Simulation summary

- 4H-carborundum, -2.4% [0001] uniaxial strain: GGA-PBEsol (remark: without LO-TO splitting) ω_max(Γ) 939 1/cm; vs observed: unstrained SiC (3-layer polytype, F-43m): highest zone-centre phonon = 795 cm⁻¹ (Raman)
- cubic perovskite strontium tin oxide, +2% axial strain along [111] at fixed cross-section: TPSS strain energy 4.172 meV/atom, uniaxial stress σ (positive in tension) 5.086 GPa
- Ga2AlSb3 in P3m1: SevenNet-0 (machine-learned potential) GH 16.59 GPa, Young's modulus E in the Hill approximation 44.21 GPa, elastic modulus C11 67.33 GPa, elastic modulus C12 33.16 GPa, elastic modulus C13 31.14 GPa, elastic modulus C33 69.34 GPa
- NbWO5 in I4mm, at the lattice parameters of TiWO5: r²SCAN average nearest-neighbor distance ⟨dNN⟩ 1.836 Å, mean distance d_avg of the 5 nearest atoms from the Nb site 1.893 Å
- SnMoS4 in P2/m: rev-vdW-DF2 V/N 20.6 Å³/atom
- NaLiTa2O6 in R32: GGA-PBEsol V/N 11.3 Å³/atom
- AgAlAs2P2 in C2: GGA-PBEsol (remark: doubtful) ε(0) 18.2
- Bi2OSCl2 in P-4m2: PBE0@PBE computed VBM–CBM gap 2.95 eV
- YAl2N3 in Cmc2_1, +2% axial strain along [010] at fixed cross-section: GGA-PBEsol computed VBM–CBM gap 2.24 eV
- Ti3Ta3Al2C4 in P-3m1, (0001)-plane biaxial strain: +2.4%, cell clamped out of plane: GGA-PBE computed VBM–CBM gap 0.00 eV
- alpha-selenium(I) bromide, at 6 GPa: rev-vdW-DF2 maximum first-shell bond length around bromine 2.499 Å, (V − V0)/V0 -18.52 %
- ordered Si0.25Ge0.75O2 in C2: GGA-PBE CBM effective mass 0.50 m_e